- PbSnSTe [#160]: PET-OMAD-S (machine-learned potential) atomic volume 28.3 Å³ per atom
- TiPdSi2 [Pmc21]: PET-OMat-S (machine-learned potential) (remark: without LO-TO splitting) highest phonon wavenumber at q = 0 (without LO–TO splitting) 420 1/cm
- ordered Sn₀.₇₅Si₀.₂₅O₂ [#65], N dopant on an O site (NO) (next to 1 Si and 2 Sn), 1 of 16 replaced: HSEsol calculated largest spacing between adjacent energy levels near the Fermi level 3.043 eV, calculated HOMO-LUMO energy gap ΔEHL 3.043 eV, total spin moment per cell 1 Bohr magnetons, largest atomic spin magnetic moment 0.626 Bohr magnetons
- PbSnO2 [Pmm2], sheet, 1 layer: DFT (LDA) (remark: doubtful) conduction band minimum below the vacuum level 2.54 eV
- wurtzite AlN [#186]: DFT-PBE a-axis lattice constant 3.128 Å, c-axis length 5.015 Å, theoretical density 3.203 g/cc, mean nearest-neighbour (NN) spacing 1.901 Å, min. internuclear distance 1.901 Å; vs measured: a = 3.111, c = 4.978 Å, density = 3.255 g/cm³ (hexagonal, 298 K)
- Ni₂B(1 0 1) [#140], slab thickness = 8.1 Å: DFT-PBE density of states within about 0.2 eV of the Fermi energy 0.628 states/eV per atom
- ordered MoSe₁.₂₅S₀.₇₅ [#8]: r2SCAN+D3(BJ) calculated Eg 0.99 eV
- In₄AsPN₂ [#111]: PET-MAD-S 1.6 (machine-learned potential) polycrystalline shear wave velocity 2.418 km/s, Debye temperature from elastic constants 293.7 K
- NiFe [R-3m], neutral Fe vacancy, 32-atom cell: DFT-PBEsol density of states within about 0.4 eV of the Fermi energy 1.128 states/eV per atom, spin polarisation in the vicinity of the Fermi level -42.73 %, total spin moment per cell 47.98 Bohr magnetons, largest atomic spin magnetic moment 2.493 Bohr magnetons
- W₂MoGeSi₅(0 1 0) [#8], slab thickness = 6.8 Å: DFT-r2SCAN density of states within about 0.2 eV of the Fermi energy 0.674 states/eV per atom
- Na₃PS₄, (001) film, thickness: approx. 14 Å, indexing: ordered cell, substitution: Se for outermost S: HSE06@PBE calculated Eg 3.23 eV
- β-Ge₃N₄(0001), slab thickness = 7.7 Å: DFT (LDA) calculated Eg (direct) 0.705 eV
- moganite (SiO₂) [#15]: SevenNet-0 (machine-learned potential) enthalpy of formation -2.84 eV/atom; vs measured: SiO2 (low-quartz, P3121): formation enthalpy = -910.6 kJ/mol (298 K)
- MgCd₅S₃Se₃ [#156]: DFT-PBE a-axis lattice constant 4.270 Å, c-axis length 20.87 Å
- NaLiO [F-43m]: DFT (LDA) atomic volume 10.9 Å³ per atom
- tetragonal ZrO₂, Ta dopant on a Zr site (TaZr), 1 of 8 replaced: vdW-DF-cx calculated largest spacing between adjacent energy levels near the Fermi level 3.766 eV, calculated HOMO-LUMO energy gap ΔEHL 0.000 eV; vs measured: undoped ZrO2 (tetragonal, P42/nmc): band gap = 5.8 eV
- Ta₂WN₃ [#189]: PET-MAD-S 1.6 (machine-learned potential) bulk modulus B 329 GPa
- SnCSi [#156]: DFT-PBEsol enthalpy of formation 0.50 eV/atom
- V₅S₄ [#87]: DFT-r2SCAN a-axis lattice constant 8.929 Å, c-axis length 3.168 Å; vs measured: a = 8.988, c = 3.224 Å (diffraction)
- CdH2O2 [P-3m1], sheet, 1 layer: optB88-vdW ionisation energy 4.69 eV
- Al₂Cu(0 0 1) [#71], slab thickness = 16.6 Å: RPBE density of states within about 0.2 eV of the Fermi energy 0.320 states/eV per atom
- CoPdSi₂(1 0 0) [#4], slab thickness = 9.3 Å: DFT-PBEsol (remark: doubtful: it includes the strain energy of another functional's geometry) γ_surf 1.17 J m-2
- Au3In [Pmmn], (100) surface, 7.1 Å film: DFT-PBEsol electron work function 4.88 eV
- AgAuSSe(112̄0) [#160], slab thickness = 8.0 Å: DFT (LDA) mean nearest-neighbour (NN) spacing 2.377 Å, film thickness (nucleus to nucleus) 6.637 Å, min. internuclear distance 2.290 Å
- Ag₃As(0001) [#194], slab thickness = 9.6 Å: PW91 (remark: doubtful: it includes the strain energy of another functional's geometry) γ_surf 0.59 J m-2
- NbW(0 1 0) [#65], slab thickness = 11.3 Å: DFT-PBEsol γ_surf 2.93 J m-2
- MgHg₂STe₂(112̄0) [#156], slab thickness = 6.7 Å: DFT-PBEsol γ_surf 0.24 J m-2
- Hf₂Zr₂S₄TeSe₃, sheet: DFT-HSE06 ionisation energy 5.98 eV
- IrNiAs [#129], neutral As-on-Ir antisite defect (AsIr), periodic cell with 24 atoms: DFT-PBEsol average nearest-neighbor outward relaxation at the defect site 0.029 Å, maximum host-atom displacement Δr_max 0.276 Å
- ZnSnO3 [C2/m], (100) surface, 12.6 Å film: DFT-PBE ionisation energy 6.16 eV
- B11SiAs2 [C2/m], close pair: DFT-r2SCAN minimum Si–Si separation 2.210 Å
- rock-salt NbC(1 1 0), slab thickness = 9.4 Å: DFT-PBEsol γ_surf 3.33 J m-2; vs measured: NbC (Fm-3m): mean surface energy = 2.35 J/m²